RhPt (R-3m); DFT-PBEsol; average volume per atom: 14 Å^3/atom
BiSbV2O8 (#89); DFT-PBEsol; average volume per atom: 12 Å^3/atom
Cs4Sn3PbI12 (#229); optB88-vdW; average volume per atom: 51 Å^3/atom
Na2Ag2SeS (#99); DFT-PBE; average volume per atom: 21 Å^3/atom
HfVO4 (#7); DFT-PBEsol; average volume per atom: 10 Å^3/atom
In4SeS3 (#221); DFT-PBEsol; average volume per atom: 23 Å^3/atom
Mg2AsCl (#166); PBE+D3; average volume per atom: 22 Å^3/atom
Ta4Nb2CN5 (#6); PET-OMat-S (machine-learned potential); average volume per atom: 12 Å^3/atom
L10 PdNi (P4/mmm); MEAM (force field); average volume per atom: 13 Å^3/atom
LaYSi (I4/mmm); PET-MAD-S 1.6 (machine-learned potential); average volume per atom: 28 Å^3/atom
thortveitite-type Y2Si2O7; DFT-PBEsol; average volume per atom: 13 Å^3/atom [observed: volume 12.92 Å³/atom (280 K, diffraction)]
SrCa2PbO (#123); PBE+D3(BJ); average volume per atom: 24 Å^3/atom